| Crystal | Space group | Case | Method | Remark | Result | observed |
|---|---|---|---|---|---|---|
| HgSrBaSb2 | No. 36 | - | r²SCAN | - | atomic volume 36 A^3/atom | - |
| WMoNi2 | Pm | - | MACE-MPA-0 (machine-learned potential) | - | E_f 0.0 eV atom⁻¹ | - |
| Mo4C2SiGe | P-6m2 | - | HSE06 | - | min. optical phonon freq. at Γ (imag. as negative) 78.57 cm^-1 | - |
| SnZnNiCo | No. 119 | using the CoNiZnGe cell parameters | HSE06 | - | DOS within ~0.2 eV of E_F 0.173 states/eV per atom; spin polarization ratio near the Fermi energy 14.42 %; maximum local spin moment 1.463 μ_B | - |
| α-plumbous oxide | - | -3% strain applied along the [001] axis | LDA | - | atomic volume 19 A^3/atom | unstrained PbO (P4/nmm): volume 19.64 Å³/atom (diffraction) |
| delta′-dititanium nitride | - | - | SevenNet-0 (machine-learned potential) | - | min. optical phonon freq. at Γ (imag. as negative) 178.0 cm^-1 | - |
| ordered Hf0.25Zr0.75F2 | No. 160 | - | SevenNet-0+D3(BJ) (machine-learned potential) | - | incompressibility 83 GPa | - |
| HfTiCu | P4/nmm | - | MACE-MPA-0 (machine-learned potential) | - | min. optical phonon freq. at Γ (imag. as negative) 76.59 cm^-1 | - |
| SnNi3 | No. 139 | - | HISS+SOC | - | atomic volume 12 A^3/atom | SnNi3 (Fm-3m): volume 13.37 Å³/atom (diffraction) |
| MoZnN2 | No. 194 | (0001) in-plane biaxial strain of +1%, no out-of-plane cell relaxation | AM05 | - | computed band gap 0.2 eV | - |
| ordered Si0.25Ge0.75S | No. 8 | - | rVV10 | - | DOS within ~0.4 eV of E_F 0.083 states/eV per atom; G_VRH 19.11 GPa; Hill Young's modulus E_H 47.03 GPa; highest zone-center phonon frequency of the computed cell 490.9 cm^-1; energy of mixing ΔE_mix (reference states: SiS and GeS, both in space group Cmc21) 5.293 meV atom⁻¹; Voigt-Reuss-Hill Poisson ratio ν_VRH 0.231 | - |
| Ta5Mo | P-3m1 | - | HSE03 | without LO-TO splitting | highest-frequency Γ mode without LO–TO splitting 201 cm^-1 | - |
| Hf2Al3YN4 | No. 8 | - | HSE06+D3(BJ) | - | computed band gap 0.0 eV | - |
| Al4N3As | P3m1 | at 3 GPa | PET-OMAD-S (machine-learned potential) | - | min. optical phonon freq. at Γ (imag. as negative) 19.21 cm^-1 | - |
| AuCsCl6 | No. 148 | - | PBEsol | - | min. optical phonon freq. at Γ (imag. as negative) 38.24 cm^-1 | - |
| MgOF | C2/m | - | DD-RSH-CAM | - | computed band gap 9.2 eV | - |